Calculated properties

We ran r²SCAN on RbNaZn2P2 (P4mm) and found that its volume is 22.8 Å³ per atom.
When Fr3CsAt4 (Im-3m) is calculated with r2SCANh, the volume is 54.1 Å³ per atom.
When PdPt5Cu2 (I4/mmm) is calculated with PET-OMat-S (machine-learned potential), the volume is 14.7 Å³ per atom.
When Sr₂GeSiN₄ (I4̄) is calculated with r2SCAN+D3(BJ), the volume is 13.5 Å³ per atom.
We ran r²SCAN on Zn2SeS (Cm) and found that its volume is 21.1 Å³ per atom.
We ran HISS on Zn₃Pd₃Mg₅Lu (Imm2) and found that its volume is 17.6 Å³ per atom.
Experimentally, MgSiP2 (I-42d) has a volume of 20.65 Å³/atom (diffraction). When chalcopyrite MgSiP2 (I-42d) is calculated with r²SCAN, the volume is 20.9 Å³ per atom.
When H-phase AlTi₂C is calculated with MS2, the volume is 13.8 Å³ per atom.
Experiment gives V2Ta (Fd-3m) a volume of 15.29 Å³/atom (diffraction). When C15 V₂Ta (Fd3̄m) is calculated with PET-OMAD-S (machine-learned potential), the volume is 14.6 Å³ per atom.
We ran TM on CuAg (P6₃/mmc) and found that its volume is 16.0 Å³ per atom.
When InGa4P5 (R3m) is calculated with GFN1-xTB (tight binding), the volume is 23.0 Å³ per atom.
We ran GGA-PBEsol on GaIr₂Ti (Fm3̄m) and found that its volume is 14.2 Å³ per atom.
We ran r2SCAN+D3(BJ) on Pd2SeS3 (P-3m1) and found that its volume is 18.0 Å³ per atom.
When RuPt2Zn (I-4m2) is calculated with r²SCAN, the volume is 14.4 Å³ per atom.
When LaCa₂O₂ (R3̄m) is calculated with rVV10, the volume is 20.0 Å³ per atom.
We ran MACE-MPA-0 (machine-learned potential) on BiTaK₂O₆ (Fm3̄m) and found that its volume is 14.3 Å³ per atom.
When CaZn2GaAl (F222) is calculated with optPBE-vdW, the volume is 19.6 Å³ per atom.
We ran HISS on CuCoBa₄O₆ (C2/m) and found that its volume is 17.3 Å³ per atom.
In experiments on Ac2O3 (P-3m1) at ambient pressure, the volume is 18.16 Å³/atom (diffraction). When actinium oxide (P3̄m1) (P = 4 GPa) is calculated with PBEsol+SOC, the volume is 17.1 Å³ per atom.
When CdB₂GeO₆ (R3̄) is calculated with SevenNet-0 (machine-learned potential), the volume is 10.1 Å³ per atom.
When AlCoSi (P2₁/m) (P = 6 GPa) is calculated with HSE, the volume is 12.8 Å³ per atom.
When GaLaOTe₂ (Pca2₁) is calculated with GGA-PBEsol, the volume is 24.4 Å³ per atom.
We ran HSE on AgTa₃ (Pm3̄n) and found that its volume is 17.8 Å³ per atom.
As measured, unstrained AgPt3 (Pm-3m) has a volume of 14.83 Å³/atom (diffraction). We ran EAM (force field) on L1₂-ordered AgPt₃ (-0.8% strain applied along the [001] axis) and found that its volume is 15.0 Å³ per atom.